In the lab, unstrained TiO2 (anatase, I41/amd) shows a band gap of 3.2 eV. DFT-HSE06 predicts that anatase (titanium dioxide) ([001]–[100] shear strain: +3.38%) has a theoretical band gap of 3.70 eV.

MS-B86bl gives TiCrAs (space group #189) a density of states within about 0.2 eV of the Fermi level of 0.616 states/eV per atom.

DFT-PBEsol predicts that Ba₂Mg₆PbSi₂ (space group #8) has a theoretical band gap of 0.00 eV.

TASK gives Mo₇Ni (space group #229) a density of states within about 0.2 eV of the Fermi level of 0.773 states/eV per atom.

optB88-vdW gives Ge₂Ga₂Te₅ (space group #164) (ε_biax = +1% in the (0001) plane, all other strains zero) a density of states within about 0.2 eV of the Fermi level of 0.338 states/eV per atom.

DFT-PBEsol gives MgHg₃S₂Se₂ (space group #160) a density of states within about 0.2 eV of the Fermi level of 0.414 states/eV per atom.

r2SCAN+rVV10 gives ScO₂ (scandium dioxide) (space group #136) a volume of 12.5 Å³/atom.

r2SCAN+rVV10 predicts that V₆MoFe (space group #123) (biaxial ε∥ = +2.4%, (001) plane) has a density of states within about 0.2 eV of the Fermi level of 1.030 states/eV per atom.

PET-OMAD-S (machine-learned potential) gives Y4GeBiSe2 (space group Cmmm) a volume of 25.3 Å³/atom.

DFT-PBEsol predicts that TaRh₃ (space group #139) has a density of 14.24 g/cm³, a mean distance to the nearest neighbour of 2.707 Å, a lattice constant a of 3.858 Å, a lattice constant c of 15.34 Å and a mean distance from the Rh site to its 12 nearest neighbours of 2.723 Å.

DFT-PBEsol predicts that Ag (silver) (space group #225) (biaxial ε∥ = -0.75%, (110) plane) has a density of states within about 0.2 eV of the Fermi level of 0.261 states/eV per atom, a mean Fermi velocity of 14.25 10⁵ m/s, an energy relative to the unstrained cell of 0.906 meV/atom and a mean in-plane stress, positive in tension of -1.364 GPa.

vdW-DF predicts that V₂Rh₃ (space group #71) has a theoretical band gap of 0.00 eV.

Experiment gives MoO3 (orthorhombic alpha-MoO3, Pnma) a smallest direct gap of 3.2 eV (nanostructure, diffuse reflectance spectroscopy). GW (G₀W₀@r2SCAN) predicts that MoO₃ (molybdenum trioxide) (space group #63) (under uniaxial strain of -2% in the [100] direction) has a theoretical smallest direct gap of 1.619 eV.

r2SCAN+rVV10 predicts that Mg4GaSn5 (space group P4/mmm) has a density of states within about 0.2 eV of the Fermi level of 0.404 states/eV per atom.

DFT (LDA) gives CoSc₂O (space group #166) (under uniaxial strain of -2% in the [0001] direction) a theoretical band gap of 0.00 eV.

DFT-PBEsol predicts that Zn₂B₂SiO₇ (space group #113) has a volume of 9.0 Å³/atom.

HSEsol gives Pt₉AuSn₂ (space group #123) a theoretical band gap of 0.00 eV.

DFT-PBEsol predicts that MgCo2Ge (space group P4/mmm) has a net moment of 0.03 μB/atom.

MS-PBEl gives Ag₂Al₂S₃Te (space group #5) a volume of 23.7 Å³/atom.

DFT-PBEsol predicts that CdRh₂Se₄ (space group #12) has an energy of formation of -0.39 eV/atom.

DFT-PBEsol predicts that Ba3Nb2HfO9 (space group P-3m1) has an energy of formation of -3.17 eV/atom.

DFT-PBEsol predicts that HfTiP (space group #189) (under uniaxial strain of +1% in the [112̄0] direction) has a reflectance at 589 nm of 58.67 %, a refractive index at 589 nm of 2.708, a refractive index at 193 nm of 2.119 and an extinction coefficient at 193 nm of 2.109.

DFT-r2SCAN predicts that La₂Rh₂PdGa₃ (space group #38) has a density of states within about 0.2 eV of the Fermi level of 0.643 states/eV per atom.

DFT (LDA) predicts that NbMoSe₄ (space group #160) (at 4 GPa) has a density of states within about 0.4 eV of the Fermi level of 0.381 states/eV per atom.

DFT-HSE06 gives Ni₅Co₂Sn (space group #139) (at 2.5 GPa) a net moment of 0.89 μB/atom.

DFT-r2SCAN gives Na₂CuAsO₄ (space group #1) a mean electron mass of 0.51 m_e.

sX-LDA predicts that In₃CuO (space group #127) has a theoretical band gap of 0.00 eV.

SCAN0 predicts that RbCrSe2 (space group R-3m) (spins parallel) has a theoretical band gap of 2.60 eV.

DFT (LDA) predicts that Ga₃SbSe₂Te₄ (space group #6) (remark: doubtful) has an extinction coefficient at 589 nm of 1.910.

DFT-HSE06 gives Zn₃Al₂S₅Se (space group #146) a theoretical band gap of 3.42 eV.

DFT-HSE06 predicts that LiAlTiSe₄ (space group #82) has a volume of 26.1 Å³/atom.

GW (G₀W₀@r2SCAN) predicts that Ta3NbO10 (space group Cm) (+1.6% biaxial strain in the (001) plane, other dimensions held) has a theoretical smallest direct gap of 3.086 eV.